crystal & symmetry & system & functional & result & experimental value \\
\hline
Y4As3Sb & Cmmm & on the lattice of Sc4As3Sb & HSE06 hybrid DFT & density of states within about 0.2 eV of the Fermi level 0.085 states/eV per atom & - \\
MgCdSnSeS₂ & No. 8 & - & PET-OMat-S (machine-learned potential) & volume 22 Å³ per atom & - \\
CaLaAuCu & F-43m & - & SOGGA & elastic constant C44 28.41 GPa; Poisson's ratio (Hill average) 0.325; longitudinal speed of sound in a polycrystal 3.506 km/s; transverse speed of sound in a polycrystal 1.784 km/s; elastic Debye temperature 209.1 K & - \\
rock-salt magnesia & - & [001] axis strained uniaxially by +1% & evGW0@r2SCAN & computed band gap 8.1 eV & unstrained MgO (Fm-3m): band gap = 7.8 eV \\